DFT results

[AM05] SrAuAs (P63/mmc): formation energy = -0.91 eV per atom
[vdW-DF-C09] Cu3Sn (I4/mmm): calculated electronic band gap = 0.00 eV [measured: Cu3Sn (phase not stated): band gap = 0 eV (a metal, no gap)]
[DFT (r2SCAN)] Hg4SrBiAs (R3m), 1/1 superlattice: average volume per atom = 28.0 A^3/atom
[SevenNet-l3i5 (machine-learned potential)] LaYZn2As2O2 (P4mm), 1 + 1 superlattice: highest Γ-point phonon frequency of the simulation cell = 428.8 cm-1
[DFT (r2SCAN)] Pb2Hg2S3Se (R3m): formation energy = -0.35 eV per atom
[PBEsol+DMFT] Cr2Ru3Rh3Zn4 (Pmmm), 1 + 1 superlattice: calculated electronic band gap = 0.00 eV
[hybrid DFT (HSE06)] AgCuAlGaSe2Te2 (P2), 2 + 2 superlattice: formation energy = -0.56 eV per atom
[DFT (r2SCAN)] MgCdTe2 (P-3m1), 1/1 superlattice: average volume per atom = 27.4 A^3/atom
[DFT (r2SCAN)] TaMoC2 (P-6m2), 3 + 3 superlattice: theoretical density = 11.41 g cm⁻³, ⟨dNN⟩ = 2.213 angstrom, a-axis lattice constant = 2.979 angstrom, unit-cell parameter c = 17.09 angstrom, average bond length from Mo to its 6 closest atoms = 2.208 angstrom, average bond length from Ta to its 6 closest atoms = 2.258 angstrom
[DFT (LDA)] SrPt2Sb2 (P4/nmm): D(E) averaged from about 0.4 eV below to about 0.4 eV above EF = 0.482 states/eV per atom
[WC] Mn2Co4AlGe (P4/mmm), 1 + 1 superlattice: D(E) averaged from about 0.4 eV below to about 0.4 eV above EF = 0.470 states/eV per atom, spin polarization near the Fermi level = 74.75 %, largest local spin magnetic moment μ_spin = 2.724 Bohr magnetons, magnetocrystalline anisotropy energy E_MCA (positive favors an easy axis) = 0.003 meV/atom, E_MCA/V (easy axis positive) = 0.035 MJ/m³, orbital part of the moment on the most strongly magnetic element = 0.026 Bohr magnetons
[DFT (r2SCAN)] MoP2 (molybdenum diphosphide) (Cmc21): average volume per atom = 14.8 A^3/atom
[vdW-DF3-opt1] Pt2Ag5Au5 (Pmmm), 1/1 superlattice: D(E) averaged from about 0.4 eV below to about 0.4 eV above EF = 0.375 states/eV per atom
[DFT (r2SCAN)] Cr2TiTe2Se2 (Cm), 1/1 superlattice: formation energy = -0.79 eV per atom
[DFT (r2SCAN)] ScAlO3 (scandium aluminate) (Pm-3m): hole eff. mass (directional harmonic avg.) = 0.657 mₑ
[LAK] YScAu2Cd2 (P4/mmm), 1/1 superlattice: calculated electronic band gap = 0.00 eV
[hybrid DFT (HSE06)] Y2CuAgO4 (P-3m1), 2 + 2 superlattice: theoretical density = 5.391 g cm⁻³, ⟨dNN⟩ = 2.026 angstrom, a-axis lattice constant = 3.513 angstrom, unit-cell parameter c = 23.82 angstrom, average bond length from Cu to its 2 closest atoms = 1.825 angstrom, average bond length from Ag to its 2 closest atoms = 2.060 angstrom
[EAM (force field)] FePtNiCu (I-4m2): average volume per atom = 11.8 A^3/atom
[DFT (r2SCAN)] CoGe (cobalt monogermanide) (Pnma): formation energy = -0.06 eV per atom
[sX-LDA] Te2As2S, sheet, two layers, turned 180°, Te over S: E_vac − E_VBM = 5.23 eV
[DFT-PBEsol] Pd4CoNi (P4/nmm): D(E) averaged from about 0.4 eV below to about 0.4 eV above EF = 1.242 states/eV per atom, spin polarization near the Fermi level = -56.93 %, largest local spin magnetic moment μ_spin = 2.048 Bohr magnetons
[DFT (LDA)] CdO (cadmium(II) oxide) (Fm-3m): D(E) averaged from about 0.4 eV below to about 0.4 eV above EF = 0.304 states/eV per atom
[DFT-PBEsol] LuScSe4 (P4mm), 1 + 1 superlattice: average volume per atom = 20.4 A^3/atom
[optB88-vdW] Rb2Pt3S4 (Fmmm): effective mass of electrons = 0.86 mₑ
[DFT (LDA)] TaNbS4 (P-6m2), 3 + 3 superlattice: D(E) averaged from about 0.4 eV below to about 0.4 eV above EF = 0.684 states/eV per atom
[B1WC] ScInN2 (Cmmm), 1 + 1 superlattice: median of the energy distribution of optical transitions = 6.751 eV
[DFT-PBEsol] Mn4Co2SnSi (P-4m2), 2/2 superlattice (remark: doubtful): D(E) averaged from about 0.4 eV below to about 0.4 eV above EF = 0.736 states/eV per atom, spin polarization near the Fermi level = 38.01 %, largest local spin magnetic moment μ_spin = 2.980 Bohr magnetons
[SCAN] AlB2-type lutetium diboride (remark: doubtful: it includes the strain energy of another functional's geometry): formation energy = -0.74 eV per atom
[PET-MAD-S 1.6 (machine-learned potential)] La2CuAuIn2Ga4 (Pmm2), 1 + 1 superlattice: bulk modulus K = 81 GPa
[hybrid DFT (HSE06)] CaF2-type nickel disilicide: average volume per atom = 13.0 A^3/atom [measured: volume = 13.17 Å³/atom (diffraction)]
[DFT (r2SCAN)] SrLaLiSTe2 (Cmcm): effective mass of electrons = 0.48 mₑ
[LAK] Sc2InAlN4 (Pm): lowest photon energy hν with α ≥ 10 μm⁻¹ = 3.861 eV, optical reflectivity at a wavelength of 589 nm = 18.31 %, RI at 589 nm = 2.496, optical extinction coefficient at a wavelength of 589 nm = 0.000, RI at 193 nm = 2.331, optical extinction coefficient at a wavelength of 193 nm = 1.778